Computed values

SiZr2NbO8 (P-4m2) was studied in MACE-MPA-0 (machine-learned potential) (remark: without LO-TO splitting), where its highest-frequency Γ mode without LO–TO splitting equals 713 cm-1. Within PBEsol, C40 WSi2 ((11-20) biaxial strain, ε = +1%) (remark: without LO-TO splitting) is found to have a highest-frequency Γ mode without LO–TO splitting of 411 cm-1. When WSi2 (I4/mmm) is measured, the highest zone-centre phonon is 450 cm⁻¹ (film, Raman scattering). NiCoB2 (Pmn21) was studied in PET-OMat-S (machine-learned potential) (remark: without LO-TO splitting), where its highest-frequency Γ mode without LO–TO splitting equals 723 cm-1. Sr2ScSbO6 (I4/m) was studied in MACE-MPA-0 (machine-learned potential) (remark: without LO-TO splitting), where its highest-frequency Γ mode without LO–TO splitting equals 739 cm-1. Within r²SCAN, half-Heusler MnPtSn (F-43m) (remark: without LO-TO splitting) is found to have a highest-frequency Γ mode without LO–TO splitting of 184 cm-1. CdI2-type MgBr2 (P-3m1, trigonal) ((0001) biaxial strain, ε = +0.5%) was studied in PBE+D3(BJ) (remark: without LO-TO splitting), where its highest-frequency Γ mode without LO–TO splitting equals 299 cm-1. Within PBEsol+D3(BJ), NaLiSiH6 (F-43m) (+0.5% uniaxial strain along [111]) (remark: without LO-TO splitting) is found to have a highest-frequency Γ mode without LO–TO splitting of 1975 cm-1. cubic ZrTaCl6 (Fm-3m, cubic) was studied in PBE (remark: without LO-TO splitting), where its highest-frequency Γ mode without LO–TO splitting equals 386 cm-1. Within PBEsol, Si3Ge2Sn (P3m1) (+1% biaxial strain in the (0001) plane) (remark: without LO-TO splitting) is found to have a highest-frequency Γ mode without LO–TO splitting of 456 cm-1. Within MACE-MPA-0 (machine-learned potential), MgSnCSe (R3m) (-2.4% uniaxial strain along [11-20]) (remark: without LO-TO splitting) is found to have a highest-frequency Γ mode without LO–TO splitting of 584 cm-1. cubic Mg2Sn was studied in PBE (remark: without LO-TO splitting), where its highest-frequency Γ mode without LO–TO splitting equals 209 cm-1. Measurements on Mg2Sn (Fm-3m) find a highest zone-centre phonon of 221 cm⁻¹ (antifluorite, ceramic, 300 K, Raman spectroscopy). Within PBE, L12 ScGa3 (remark: without LO-TO splitting) is found to have a highest-frequency Γ mode without LO–TO splitting of 239 cm-1. LiCdH2 (P4/mmm) was studied in vdW-DF (remark: without LO-TO splitting), where its highest-frequency Γ mode without LO–TO splitting equals 1150 cm-1. tetragonal NaLiPdH4 (I-4m2, tetragonal) was studied in PET-OMAD-S (machine-learned potential) (remark: without LO-TO splitting), where its highest-frequency Γ mode without LO–TO splitting equals 1866 cm-1. Within MACE-MPA-0 (machine-learned potential), rhombohedral Hf5CAs4 (R-3m, rhombohedral) (remark: without LO-TO splitting) is found to have a highest-frequency Γ mode without LO–TO splitting of 375 cm-1. Ge3C (P3m1) was studied in PET-OMAD-S (machine-learned potential) (remark: without LO-TO splitting), where its highest-frequency Γ mode without LO–TO splitting equals 650 cm-1. zinc-blende MnN (F-43m, cubic) ((110) biaxial strain, ε = +1%) was studied in PBEsol (remark: without LO-TO splitting), where its highest-frequency Γ mode without LO–TO splitting equals 542 cm-1. Within PET-OMat-S (machine-learned potential), Y3Ga4N7 (C2/m) (remark: without LO-TO splitting) is found to have a highest-frequency Γ mode without LO–TO splitting of 669 cm-1. A freestanding sheet of ScTeCl (uniaxial strain of +1.2% in the sheet plane, transverse to the shortest primitive vector) was studied in r²SCAN (remark: without LO-TO splitting), where its highest-frequency Γ mode without LO–TO splitting equals 451 cm-1. tetragonal Cs2PbGeCl6 (P4/mmm, tetragonal) was studied in PET-OMat-S (machine-learned potential) (remark: without LO-TO splitting), where its highest-frequency Γ mode without LO–TO splitting equals 230 cm-1. Within rev-vdW-DF2, ZnSiN2 (P-6m2) (remark: without LO-TO splitting) is found to have a highest-frequency Γ mode without LO–TO splitting of 687 cm-1. Within PBE, hexagonal close-packed Ti (remark: without LO-TO splitting) is found to have a highest-frequency Γ mode without LO–TO splitting of 180 cm-1. tetragonal PbCdCl4 (P4/mmm, tetragonal) was studied in PET-MAD-S 1.6 (machine-learned potential) (remark: without LO-TO splitting), where its highest-frequency Γ mode without LO–TO splitting equals 235 cm-1. tetragonal HfTiN2 (P4/mmm, tetragonal) (under uniaxial strain of -1.6% in the [110] direction) was studied in r²SCAN (remark: without LO-TO splitting), where its highest-frequency Γ mode without LO–TO splitting equals 613 cm-1. B2 LuHg was studied in PET-MAD-S 1.6 (machine-learned potential) (remark: without LO-TO splitting), where its highest-frequency Γ mode without LO–TO splitting equals 83 cm-1. hexagonal Ti2SeS (P-6m2, hexagonal) was studied in r²SCAN (remark: without LO-TO splitting), where its highest-frequency Γ mode without LO–TO splitting equals 316 cm-1. fcc ScH2 ((001) biaxial strain, ε = +1%) was studied in PBEsol (remark: without LO-TO splitting), where its highest-frequency Γ mode without LO–TO splitting equals 1199 cm-1. Within PBEsol, FeTeSe (Pmn21) (-1.5% uniaxial strain along [010]) (remark: without LO-TO splitting) is found to have a highest-frequency Γ mode without LO–TO splitting of 298 cm-1. Within PET-OMAD-S (machine-learned potential), NaCl-type LuSe (remark: without LO-TO splitting) is found to have a highest-frequency Γ mode without LO–TO splitting of 145 cm-1. trigonal Co10NiPd (P3m1, trigonal) was studied in PET-OMat-S (machine-learned potential) (remark: without LO-TO splitting), where its highest-frequency Γ mode without LO–TO splitting equals 291 cm-1. Within r²SCAN, InGaN2 (P3m1) (+1.5% biaxial strain in the (0001) plane, other dimensions held) (remark: without LO-TO splitting) is found to have a highest-frequency Γ mode without LO–TO splitting of 638 cm-1. Within MEAM (force field), tetragonal TiNi (P4/mmm, tetragonal) (remark: without LO-TO splitting) is found to have a highest-frequency Γ mode without LO–TO splitting of 234 cm-1.